Computed values

[DFT-PBE] AlGaO3 in R3c: crystallographic density Dx = 5.120 g/cm3, mean nearest-neighbour distance = 1.901 Å, a-axis length = 4.937 Å, c-axis length = 13.34 Å, mean distance d_avg of the 6 nearest atoms from the Al site = 1.941 Å
[DFT-PBEsol] ScGe2TaO6 in Fm-3m, at 1.5 GPa: atomic volume = 12.6 Å³ per atom
[DFT-r2SCAN] cubic perovskite cesium trifluorostannate: atomic volume = 21.2 Å³ per atom [lab value: CsSnF3 (P21/c): volume 22.72 Å³/atom (296 K, diffraction)]
[HSE06@PBE] W2Mo2S3Te5 in Pm, +1.5% uniaxial strain along [100]: calculated bandgap energy = 1.05 eV
[DFT-r2SCAN] NiCu₄Al₇ in Pmmm, No. 47 (remark: doubtful: it includes the strain energy of another functional's geometry): heat of formation = -0.16 eV/atom
[WC] zirconium disulphide (ZrS₂), 2D sheet, +0.75% uniaxial strain along a shortest lattice vector (remark: without LO-TO splitting): highest optical phonon frequency at Γ = 340 cm^-1
[PET-OMat-S+D3(BJ) (machine-learned potential)] NaCuH₂S₂ in Pccm, No. 49, +1% biaxial strain in the (010) plane (remark: doubtful: it relaxed to a cell whose proportions differ from the given one's by over 8%): atomic volume = 15.4 Å³ per atom
[DFT-PBE] RuNiSi4 in R-3m: a-axis length = 3.901 Å, c-axis length = 19.54 Å, crystallographic density Dx = 5.266 g/cm3, mean nearest-neighbour distance = 2.375 Å
[r2SCAN+D3(BJ)] Ga4SeTe5 in Cm, at 4 GPa: atomic volume = 24.6 Å³ per atom
[DFT (LDA)] orthorhombic barium metatitanate, -2.4% biaxial strain in the (001) plane: electron band mass = 0.63 m_0 [lab value: unstrained BaTiO3 (P4mm): electron mass 6.5 m_e]
[PBE+U] La₃CrO₆ in Cmc2₁, No. 36: heat of formation = -3.42 eV/atom
[PBE+D3(BJ)] 1T-tantalum disulphide: atomic volume = 18.5 Å³ per atom [lab value: TaS2 (Fmm2): volume 35.06 Å³/atom (diffraction)]
[DFT-PBE] wolfram (W) in Im3̄m, No. 229: elastic stiffness coefficient c44 = 145.3 GPa, polycrystalline Poisson's ratio ν (Hill average) = 0.293, polycrystalline longitudinal elastic wave velocity vl = 5.235 km/s, shear sound speed (polycrystalline) = 2.835 km/s, Debye temperature ΘD from the average sound velocity = 372.0 K [lab value: C44 151.5 GPa (single crystal), Poisson's ratio 0.29 (wire), longitudinal speed of sound 5.319 km/s, transverse speed of sound 2890 m/s (298 K, annealed), Debye temperature 383 K (A2)]
[rVV10] WTi₃Se₅Te₃ in P3m1, No. 156, at 1 GPa: volume change = -2.522 %
[r2SCAN+rVV10] Hf3ZrSe8 in C2/m, +2% biaxial strain in the (100) plane, other dimensions held (remark: doubtful): electron band mass = 0.56 m_0
[DFT-PBEsol] CsRbTiCl₆ in F4̄3m, No. 216: heat of formation = -1.90 eV/atom